DFT results

* Mn4CoNi3Ge4 in Pm: r2SCAN computed energy band gap 0.00 eV
* YRh5 in P6/mmm: r2SCAN cell volume per atom 16.6 Å³ per atom; vs measured: volume 16.38 Å³/atom (diffraction)
* Ta2AuAl3 in P63/mmc: r2SCAN rigidity modulus 111 GPa, tensile modulus 276 GPa
* Gd3Ag4Cd2 in Amm2: r2SCAN (remark: the magnetic order is undecided) net magnetic moment μ 0.00 μB per atom
* antiperovskite Sc3InN in Pm-3m: a learned potential, Reuss's bound at 300 K, on a structure that the potential relaxed and DFT didn't KR (300 K, MLIP) 113.6 GPa
* CaFeB in P4/nmm: r2SCAN+rVV10 cell volume per atom 17.5 Å³ per atom
* Rb2Te2 in P-62m: diffusion Monte Carlo on cohesion (with LDA's fixed nodes) DMC cohesive energy 2.66 eV per atom
* ordered Zr0.8Ti0.2N (310) surface in I4/m: r2SCAN γ_surf 1.53 J/m²
* AlN (aluminum nitride) in F-43m: r2SCAN cell volume per atom 10.4 Å³ per atom; vs measured: AlN (P63mc): volume 10.43 Å³/atom (diffraction)
* Mg2GeSiN4 in Pmn21: r2SCAN+rVV10 E_f -1.05 eV per atom
* Cs2LiAlF6 in P-3m1: AFQMC on the volume (against r2SCAN) volume correction ΔV/V from AFQMC -1.6 %
* Zr4Ir in I4/m, (231) surface: r2SCAN γ_surf 1.76 J/m²
* LaAgO2 in R-3m: the relaxation of a second structure type (r2SCAN) DFT Eg(chalcopyrite) − Eg(original phase) -2.10 eV, (V_chalcopyrite − V_original)/V_original -3.6 %
* EuZnSi in P63/mmc: r2SCAN incompressibility 60 GPa
* Ni6AlGe in P4/mmm, double counting: following, bands: r2scan, kelvin: 600: r2SCAN+DMFT at 600 K magnetic-ion character at the poorer band edge in DMFT, set to 0 if gapless or if a wide band determines the gap 0.00 %
* Mn3Al2B2 in Cmmm: r2SCAN rigidity modulus 99 GPa, tensile modulus 232 GPa
* LiNO3 (lithium nitrate) in R-3c: r2SCAN+rVV10 incompressibility 51 GPa; vs measured: bulk modulus 40 GPa
* V2RuPt in Cmmm: r2SCAN cell volume per atom 13.8 Å³ per atom
* LaY2Pt in Pnma, no spin: r2SCAN cell volume per atom 29.4 Å³ per atom
* Ce2AlVO6 in P21/c: r2SCAN+U E(lowest non-altermagnetic order) − E(lowest altermagnetic order) -4.0 meV per magnetic atom
* Li6Zr2O7 in C2/c: r2SCAN cell volume per atom 10.4 Å³ per atom; vs measured: volume 10.46 Å³/atom (diffraction)
* SrAg3F6 in Cmmm: r2SCAN E_f -2.09 eV per atom
* Mn2Pd9Bi in P4/mmm: r2SCAN (remark: the magnetic order is undecided) net magnetic moment μ 0.82 μB per atom
* MnGaSi in I4/mmm: r2SCAN E_f -0.11 eV per atom